Calculated properties

## Ge₃Si₅ [Pm, #6], phosphorus atom occupying a silicon lattice site (site 1 of 5), 1/20 substitution
r2SCAN results
unit cell dimension a: 5.493 angstrom
lattice parameter b: 3.902 angstrom
c: 7.780 angstrom
⟨dNN⟩ (dopant site, 4-fold coordination): 2.363 angstrom
relative change in volume per atom: -0.716 %

## omeiite (OsAs₂) [Pnnm, #58], germanium atom occupying an arsenic lattice site, 1/16 substitution
r2SCAN results
unit cell dimension a: 5.437 angstrom
lattice parameter b: 6.218 angstrom
c: 3.036 angstrom
⟨dNN⟩ (dopant site, 4-fold coordination): 2.511 angstrom
relative change in volume per atom: 0.288 %

## ZrNb₃C₄ [R3̄m, #166], nitrogen atom occupying a carbon lattice site (next to 6 Nb), 1/16 substitution
PBEsol results
unit cell dimension a: 3.181 angstrom
c: 31.15 angstrom
⟨dNN⟩ (dopant site, 6-fold coordination): 2.270 angstrom
relative change in volume per atom: -0.189 %

## Zn2SeTe [P-4m2], As substituting for Te, 1 in 8
PBE results
unit cell dimension a: 4.186 angstrom
c: 5.909 angstrom
⟨dNN⟩ (dopant site, 4-fold coordination): 2.422 angstrom
relative change in volume per atom: -1.615 %

## Ru₄Cu₃Al₃ [C2/m, #12]
r2SCAN results
unit cell dimension a: 14.91 angstrom
lattice parameter b: 2.973 angstrom
c: 5.969 angstrom
calculated density: 8.674 g/cm^3
mean NN distance: 2.511 angstrom
interaxial angle β in the conventional cell: 102.1 degrees

## CrAsBr [R3m, #160]
PBEsol results
unit cell dimension a: 7.086 angstrom
c: 17.04 angstrom

## GeSi₅N₈ [I4̄, #82], boron atom occupying a silicon lattice site (site 2 of 2), 1/20 substitution
PBE results
unit cell dimension a: 6.516 angstrom
c: 6.555 angstrom
⟨dNN⟩ (dopant site, 4-fold coordination): 1.645 angstrom
relative change in volume per atom: -1.191 %

## CoNi₂Si₆ [Immm, #71]
PBEsol results
unit cell dimension a: 3.778 angstrom
lattice parameter b: 5.348 angstrom
c: 11.31 angstrom
calculated density: 5.010 g/cm^3
mean NN distance: 2.301 angstrom
minimum interatomic distance: 2.293 angstrom

## Cd₃S₂Se [Cm, #8]
PBEsol results
unit cell dimension a: 15.43 angstrom
lattice parameter b: 4.183 angstrom
c: 9.944 angstrom

## MoVS₄ [P6̄m2, #187], iron atom occupying a molybdenum lattice site, 1/4 substitution
PBE+D3(BJ) results
unit cell dimension a: 3.134 angstrom
c: 11.69 angstrom
⟨dNN⟩ (dopant site, 6-fold coordination): 2.300 angstrom
relative change in volume per atom: -1.588 %

## ZrAs₂ [Pnma, #62]
r2SCAN results
unit cell dimension a: 6.837 angstrom
lattice parameter b: 3.709 angstrom
c: 9.092 angstrom
measured: a = 6.801, b = 3.689, c = 9.027 Å (diffraction, on the paper's own axes)

## ZnPS3 [C2/m]
rev-vdW-DF2 results
unit cell dimension a: 5.966 angstrom
lattice parameter b: 10.33 angstrom
c: 6.721 angstrom
measured: a = 5.97 Å (on the paper's own axes)

## Ga₃Te₂Se, antimony atom occupying a tellurium lattice site (site 4 of 4) in a sheet, doped with 25% antimony
PBEsol results
unit cell dimension a: 3.918 angstrom
lattice parameter b: 22.53 angstrom
thickness between the outermost atoms: 5.541 angstrom
⟨dNN⟩ (dopant site, 3-fold coordination): 2.660 angstrom
relative change in area per atom: -3.190 %

## TaSiC₂ [P3m1, #156], phosphorus atom occupying a carbon lattice site (site 4 of 6), 1/18 substitution
PBE results
unit cell dimension a: 3.238 angstrom
c: 16.81 angstrom
⟨dNN⟩ (dopant site, 4-fold coordination): 2.323 angstrom
relative change in volume per atom: 2.248 %

## ScVB₂ [Pmn2₁, #31]
PBEsol results
unit cell dimension a: 3.055 angstrom
lattice parameter b: 6.231 angstrom
c: 4.504 angstrom
calculated density: 4.551 g/cm^3
mean NN distance: 2.063 angstrom
minimum interatomic distance: 1.801 angstrom

## spinel MgIn₂O₄ [Fd3̄m, #227]
r2SCAN results
unit cell dimension a: 8.945 angstrom
calculated density: 5.902 g/cm^3
mean NN distance: 2.074 angstrom
mean interatomic distance between magnesium and its 4 nearest neighbouring atoms: 2.031 angstrom
measured: a = 8.83 Å (H1_1 (spinel type), diffraction)